Simulation summary

crystal & space group & measured & functional & enthalpy of formation [eV atom⁻¹] \\
\hline
rhombohedral MoCa$_3$O$_6$ & R-3 & - & r2SCAN & -2.94 \\
rhombohedral PrTlTe$_2$ & R-3m & - & r²SCAN+rVV10 & -1.25 \\
matlockite-type neodymium oxychloride & - & formation enthalpy -1005.8 kJ/mol (tetragonal, 298 K) & r2SCAN & -3.39 \\
monoclinic lanthanum oxyorthosilicate & C2/c & - & r2SCAN & -3.58 \\
CaNiP2O7 & P-1 & - & r²SCAN+U & -2.60 \\
tetragonal Bi$_2$LuO$_4$Br & P4/mmm & - & r2SCAN & -2.15 \\
EuCrO4 & I41/amd & - & r2SCAN & -2.62 \\
hexagonal molybdenum ditelluride & P-6m2 & MoTe2 (P21/m): formation enthalpy -84 kJ/mol (powder, 298.15 K, quoted from O'Hare and Hope) & r²SCAN+rVV10 & -0.29 \\
tetragonal copper magnesium tin selenide & P-42m & - & r2SCAN & -0.61 \\
RbPb2Br5 & I4/mcm & - & r²SCAN+rVV10 & -1.32 \\
hexagonal Pt$_2$Te & P6$_3$/mmc & - & r2SCAN & -0.19 \\
MnRh3Ga2 & P-3m1 & - & r2SCAN & -0.73 \\
orthorhombic NdLiGeO$_4$ & Pbcn & - & r2SCAN & -2.68 \\
KAlF4 & P4/mbm & - & r2SCAN & -3.65 \\
scrutinyite-type stannic oxide & - & SnO2 (cassiterite, P42/mnm): formation enthalpy -581 kJ/mol (298 K) & r2SCAN & -1.85 \\
orthorhombic PtK$_2$Se$_2$ & Immm & - & r²SCAN+rVV10 & -1.06 \\